L10 FePt (P4/mmm), at 6 GPa | WC | density of states within about 0.2 eV of the Fermi level 0.656 states/eV per atom | mean Fermi velocity 5.058 10⁵ m/s | spin polarisation near the Fermi level -36.16 % | largest spin moment on one atom 2.895 μB; vs measured: FePt (P4/mmm): ordered moment 2.8 μB (for Fe, by neutron diffraction, on a bulk sample)